Simulation summary

With r2SCAN meta-GGA, we obtain for Al8Mn4Nd (100) in I4/mmm a surface energy of 1.47 J/m2.
With r2SCAN meta-GGA, we obtain for Pd6ZrLa in P4/mmm a spin polarisation of the current, negative for the minority spin of 0.00 %, a lowest plasma frequency of any direction of 3.60 eV, a highest plasma frequency of any direction of 3.85 eV, a resistivity times mean free path of 26.1 10⁻¹⁶ Ω m², a resistivity times mean free path, along the best axis of 24.0 10⁻¹⁶ Ω m² and a resistivity times mean free path, along the worst axis of 31.4 10⁻¹⁶ Ω m².
Calculations on CuInAl4S8 in R3m with Boltzmann equation in the hybrid HSE06 yield a share of the lattice thermal conductivity that is tunnelling between modes at 300 K by the Boltzmann equation in HSE06 of 7.56 %, a ratio of the best direction's lattice thermal conductivity to the worst's at 300 K by the Boltzmann equation in HSE06 of 1.21, a lattice thermal conductivity in its worst direction at 300 K by the Boltzmann equation in HSE06 of 4.10 W/(m K), a mean width of the phonons, as a share of their frequency, at 300 K by the Boltzmann equation in HSE06 of 2.22 % and a mean lattice thermal conductivity in HSE06 at 300 K of 4.4 W/(m K).
With Boltzmann equation in r2SCAN, we obtain for Sc3InN2 in P63/mmc a share of the lattice thermal conductivity that is tunnelling between modes at 300 K by the Boltzmann equation in r2SCAN of 0.60 % and a mean width of the phonons, as a share of their frequency, in r2SCAN at 300 K of 0.8 %.
Calculations on In2S3 in R-3c (start: r²SCAN) with G₀W₀@r2SCAN yield a least direct gap by G0W0 from r2SCAN of 1.77 eV and an excess of the least direct gap over the band gap by G0W0 from r2SCAN of 0.23 eV. Experimentally, In2S3 (β, I41/amd) has a smallest direct gap of 2.03 eV (300 K, optical).
With r2SCAN, from the optical spectrum, we obtain for NiSr2Si in R3m a plasma energy of the free electrons of 3.20 eV.
With r2SCAN meta-GGA, we obtain for HfMgN2 (10-14) in R-3m a surface energy of 1.36 J/m2.
Calculations on the (011) surface of Pt5Ge in C2/m with r2SCAN meta-GGA yield a surface energy of 1.57 J/m2.
Calculations on HfZr2N4 in Pnma with r2SCAN meta-GGA yield an energy of formation of -1.75 eV/atom.
Calculations on MoNbSe4 in P-6m2 with rev-vdW-DF2 yield a calculated band gap of 0.00 eV.
Calculations on AlCdCuS3 in Cm with a thermal average over PBEsol's bands (fitted to HSE06's) yield an electrons' conductivity mass on HSE06's bands of 0.235 mₑ.
Calculations on Ti5O2 in C2/c with r2SCAN+rVV10 yield a mean ε2 of the transitions between bands from 800 to 2500 nm of 35.5, a mean absorption of a small sphere in water from 700 to 1350 nm of 4.7 μm² per μm³ and a mean absorption of a small sphere in water from 400 to 700 nm of 12.5 μm² per μm³.
Calculations on ZnCo2Ge in Fm-3m with r2SCAN meta-GGA yield a bulk modulus of 187 GPa.
With r2SCAN meta-GGA, we obtain for the (101) surface plane of lithiotantite (Ta3LiO8) a surface energy of 1.15 J/m2.
With HSE06 hybrid DFT, we obtain for Sr-åkermanite (Sr2MgSi2O7) in P-421m a calculated least direct gap of 6.62 eV and a calculated band gap with spin-orbit coupling of 6.32 eV. In experiments on Sr2MgSi2O7 (P-421m), the optical gap is 7.29 eV (powder, 10 K, host exciton peak in synchrotron VUV excitation spectrum).
Calculations on MgZn4Se5 in P3m1 with r2SCAN+rVV10, an upper bound yield a depth of the polar well of 143.7 meV per atom and a barrier to reversing the polarisation of 186.4 meV per atom.